Computed values

Calculations on the (100) surface of ZrAgZnC2 (I-4m2) (6.1 Å film) with r2SCAN+D3(BJ)-ATM yield a workfunction of 3.58 eV.

With PBEsol, we obtain for Fe3Co2 (#69) a volume of 10.9 Å³ per atom.

Calculations on the point defect v_Si^{0} in VNiSi (#216) (24-atom supercell, elemental reference states) with PBEsol yield a formation energy E_f of 3.08 eV.

Calculations on the (010) surface of La2PtAu (#38) (5.9-Å-thick slab) with optB88-vdW yield a density of states within about 0.2 eV of the Fermi energy of 0.815 states/eV per atom.

With PBE, we obtain for MgAl5 (P2/m) a volume of 17.4 Å³ per atom.

With PBE, we obtain for the (001) surface of Sc4InN5 (I4/m) (4.5 Å film) a surface formation energy of 1.01 J/m^2.

With PBE, we obtain for the point defect Be_S^{0} (next to 3 Be and 1 Zn) in BeZnS2 (#156) (36-atom supercell at -3% (0001) epitaxial strain) a net spin magnetic moment per cell of 1.997 μB and a maximum local spin moment of 0.365 μB.

With HSE06, we obtain for the (001) surface of α-cristobalite SiO2 (#92) (7.1-Å-thick slab) a computed band gap of 5.17 eV. Measurements on bulk SiO2 (phase not stated) find a band gap of 9.1 eV (298 K).

Calculations on Bi4SeS3I4 (#6) with GLLB-SC (remark: doubtful) yield an orientationally averaged effective hole mass (harmonic average) of 2.892 mₑ.

Calculations on Si (Ia-3) with r2SCAN yield an a of 6.643 Å. Experimentally, it has a = 6.636 Å (powder).

With MACE-MPA-0 (machine-learned potential), we obtain for Sn (#139) a volume of 37.6 Å³ per atom. Experiment gives Sn (I41/amd) a volume of 27.05 Å³/atom (diffraction).

With r2SCAN, we obtain for the (010) surface of gamma-Y2Si2O7 (5.4-Å-thick slab) an electron affinity χ of 2.11 eV.

With r2SCAN+rVV10, we obtain for Pt5SbSi (P4/mmm) a density of states within about 0.4 eV of the Fermi energy of 0.380 states/eV per atom.

Calculations on a sheet of vulcanite (CuTe) (#59) (N = 3 layers) with PBE+D3(BJ) yield a cleavage energy of 0.70 J/m^2.

Calculations on ZrWN2 (P3) with PBEsol yield an a of 5.213 Å and a unit cell dimension c of 5.839 Å.

Calculations on the point defect V_Mg^{0} in MgAlB4 (#71) (calculated in a cell of 24 atoms) with PBEsol yield a density of states within about 0.4 eV of the Fermi energy of 0.201 states/eV per atom.

With LDA, we obtain for the point defect V_Cd^{0} in CaCdSn (#157) (calculated in a cell of 27 atoms) an avg. 1NN radial relaxation around the defect (+ outward, − inward) of -0.046 Å and a maximum host-atom displacement of 0.182 Å.

Calculations on Ta substituting for Zr in ZrOsP (P-62m) (11.1% Ta) with r2SCAN yield an a of 6.393 Å, a unit cell dimension c of 3.908 Å, an average nearest-neighbor distance at the 15-coordinate dopant site of 2.962 Å and a relative change in volume per atom of -0.231 %.

With PBE, we obtain for RuRhAgAl (#216) a density of states within about 0.4 eV of the Fermi energy of 1.124 states/eV per atom.

Calculations on the point defect Y_Zr in tetragonal ZrAl3 (Y doping level: 12.5%) with PBEsol yield a density of states within about 0.4 eV of the Fermi energy of 0.263 states/eV per atom.

With PBE, we obtain for the (010) surface of HfNbN2 (#12) (4.6-Å-thick slab) a workfunction of 3.85 eV.

Calculations on a sheet of Ni2P2S3Te3 (#8) (1 monolayer) with rev-vdW-DF2 (remark: doubtful) yield a workfunction of 4.82 eV.

Calculations on the (11-20) surface of wurtzite Si0.5Ge0.5 (#186) (H-passivated thin film, t = 11.9 Å) with PBEsol (remark: doubtful: it includes the strain energy of another functional's geometry) yield an excess energy per unit surface area vs. the bulk and free H2 molecules of 0.267 J/m^2.

Calculations on WMoSe2Te2 (#187) with rev-vdW-DF2 yield an a of 3.418 Å and a unit cell dimension c of 13.54 Å.

With HSE06@PBE, we obtain for the (010) surface of InGa4P3As2 (Cm) (7.9 Å film) an ionization potential of 5.55 eV.

With r2SCAN+D3(BJ), we obtain for a sheet of Mo3Se5Te (#8) (1 monolayer) a cleavage energy of 0.43 J/m^2.

With PBEsol, we obtain for Mn2CuSn (Ama2) a magnetic moment of 1.09 Bohr magnetons per atom.

Calculations on Ga3Al2P3As2 (#8) with GFN1-xTB (tight binding) yield a bulk elastic modulus of 64 GPa.

Calculations on the (010) surface of Zr3WRu2Si3 (#38) (17.7-Å-thick slab) with PBE yield a workfunction of 4.01 eV.

With PET-MAD-S 1.6 (machine-learned potential), we obtain for HfTi2N3 (#139) an elastic modulus C44 of 111.2 GPa, a Poisson's ratio (Voigt–Reuss–Hill average) of 0.245, a longitudinal sound speed in the polycrystalline material of 7.183 km s⁻¹, a transverse acoustic velocity v_T in polycrystalline form of 4.173 km s⁻¹ and a Debye temperature from elastic wave velocities of 631.9 K.

Calculations on the (100) surface of YNi2B2C (#139) (5.3-Å-thick slab) with PBE yield a workfunction of 3.76 eV.

With PET-MAD-S 1.6 (machine-learned potential), we obtain for ordered InSb0.4As0.6 (#5) a volume of 30.9 Å³ per atom.